crystal, symmetry, case, measured, method, remark, result
cubic perovskite lanthanum cobaltite, -, at p = 10 GPa, -, WC, -, N(E) within ~0.2 eV of E_F 0.794 states/eV per atom; spin polarization P close to the Fermi level -77.52 %
LiBiO2, R-3m, -, LiBiO2 (Ibam): volume 14.51 Å³/atom (diffraction), PBE, -, V/N 13.8 Å3/atom
Sn3SiC4, "P-43m, cubic", -, -, PBE, -, C44 129.6 GPa; Poisson's ratio (Hill) 0.217; calculated Vickers hardness (empirical relation) 15.04 GPa; longitudinal sound velocity v_l (polycrystalline) 6.724 km s⁻¹; isotropic aggregate V_S 4.042 km s⁻¹; θ_D from the mean sound velocity 543.1 K
CaSO4 (calcium sulfate), "F-43m, cubic", at p = 3 GPa, -, PBEsol, doubtful, hole effective mass (harmonic mean over directions) 3.519 mₑ
Fe7Co5Ni2, "P2/m, monoclinic", uniaxially strained by -1% along [001], -, MACE-MPA-0 (machine-learned potential), -, strain-induced change in total energy 0.477 meV atom⁻¹; uniaxial tensile stress (negative in compression) -1.330 GPa
cubic rubidium selenide, -, at p = 4 GPa, Rb2Se (Fm-3m) at ambient pressure: volume 42.97 Å³/atom (diffraction), SCAN, -, V/N 36.3 Å3/atom
cubic ZnIn2S4, Fd-3m, -, volume 21.21 Å³/atom (diffraction), PBE, -, V/N 22.6 Å3/atom
WO3 (tungsten trioxide), "Pm-3m, cubic", -, WO3 (P21/c): volume 13.22 Å³/atom (diffraction), PBE, -, V/N 13.8 Å3/atom
HgMnSSe, "R3m, rhombohedral", in the CdMnSSe lattice, -, AM05, -, N(E) within ~0.2 eV of E_F 0.583 states/eV per atom; average Fermi velocity 4.022 10⁵ m/s; spin polarization P close to the Fermi level -0.60 %; largest single-site spin moment (m_max) 3.883 Bohr magnetons
Co2CuSn, F-43m, at 1.5 GPa, -, LDA, -, magnetic moment 0.57 μ_B/atom
Ga (gallium), "I-43d, cubic", "+1% biaxial strain in (111), no Poisson relaxation", -, LAK, -, N(E) within ~0.2 eV of E_F 0.363 states/eV per atom
In2PAs, R3m, -, -, r²SCAN+D3(BJ), -, bulk modulus 65 GPa
rock-salt sodium fluoride, "Fm-3m, cubic", -, formation enthalpy -574 kJ/mol (298 K), PBE, -, formation energy from the elements -2.72 eV per atom
NiCu, I41/amd, -, -, MACE-MPA-0 (machine-learned potential), -, V/N 11.4 Å3/atom
MgZnO2, "P-3m1, trigonal", "uniaxial strain ∥ [11-20]: +2.4%, transverse dimensions constant", -, PBEsol, -, softest optical mode frequency at q = 0 (negative if unstable) 75.45 cm⁻¹
CsPbF3 (cesium lead fluoride), "Amm2, orthorhombic", -, -, PBE, -, relative energy E_rel (reference: Pm-3m structure) -4.38 meV atom⁻¹
Y2Sc4InN7, "R3m, rhombohedral", (11-20) plane strained biaxially by +2%, -, PBE, -, theoretical band gap E_g 0.29 eV
In2AsSb, "P3m1, trigonal", -, -, MACE-MPA-0 (machine-learned potential), without LO-TO splitting, highest optical phonon frequency at Γ 196 cm⁻¹
TiNb3C2N2, "R3m, rhombohedral", uniaxially strained by +1.5% along [11-20], -, PBEsol, -, N(E) within ~0.2 eV of E_F 0.321 states/eV per atom; strain-induced change in total energy 3.244 meV atom⁻¹; uniaxial tensile stress (negative in compression) 6.783 GPa
HgZnSSe, "R3m, rhombohedral", (0001) plane strained biaxially by +3%, -, PET-OMat-S (machine-learned potential), -, strain-induced change in total energy 13.03 meV atom⁻¹; average in-plane stress (σ_xx + σ_yy)/2 (tensile > 0) 2.641 GPa
Al3In, "Pm-3m, cubic", (111) plane strained biaxially by -1.5%, -, PBE, -, lattice parameter along the a axis 4.229 Å; crystallographic density D_x 4.302 g/cm3; mean NN distance 2.962 Å; minimum distance from In to its nearest neighbors 2.962 Å; distance from In to its farthest first-shell neighbor 3.018 Å; ε_⊥ (normal to the (111) plane) 1.311 %
orthorhombic perovskite magnesium metagermanate, -, (001) plane strained biaxially by -0.5%, -, LDA, -, strain-induced change in total energy 0.654 meV atom⁻¹; average in-plane stress (σ_xx + σ_yy)/2 (tensile > 0) -2.341 GPa
wurtzite aluminum phosphide, "P63mc, hexagonal", uniaxially strained by -1% along [1-100], -, PBEsol, -, strain-induced change in total energy 0.783 meV atom⁻¹; uniaxial tensile stress (negative in compression) -1.220 GPa
WS2 (tungsten disulfide), "P63/mmc, hexagonal", (0001) plane strained biaxially by +2.4%, unstrained WS2 (P63/mmc): band gap 1.38 eV, GW (G₀W₀@PBE), -, theoretical band gap E_g 1.23 eV
β-Li2TiO3, C2/c, -, -, PBEsol, doubtful, hole effective mass (harmonic mean over directions) 1.562 mₑ
BaSrZr2O6, "P4/mmm, tetragonal", -, -, PBEsol, -, m_e* 0.48 mₑ
Pb2Si4C3Ge3, "P3m1, trigonal", -, -, optB88-vdW, -, V/N 18.8 Å3/atom
ZrMoN2, "R-3m, rhombohedral", "uniaxial strain ∥ [1-100]: +4.5%, transverse dimensions constant", -, LDA, -, N(E) within ~0.2 eV of E_F 0.625 states/eV per atom; average Fermi velocity 3.904 10⁵ m/s
Ba2ZrTiO6, P4mm, -1.2% biaxial strain in the (001) plane, -, rigid-ion Morse (force field), doubtful, strain-induced change in total energy 4.317 meV atom⁻¹; average in-plane stress (σ_xx + σ_yy)/2 (tensile > 0) -4.267 GPa
ZrHfN2, P-6m2, on the lattice of ZrTiN2, -, PBE+SOC, doubtful, average Fermi velocity 5.196 10⁵ m/s
Hg3SeTe2, "Imm2, orthorhombic", -, -, r2SCAN, doubtful: it includes the strain energy of another functional's geometry, formation energy from the elements -0.20 eV per atom
Ga4PAsSb2, Pm, +2.4% uniaxial strain along [100], -, PBEsol, -, strain-induced change in total energy 2.820 meV atom⁻¹; uniaxial tensile stress (negative in compression) 1.533 GPa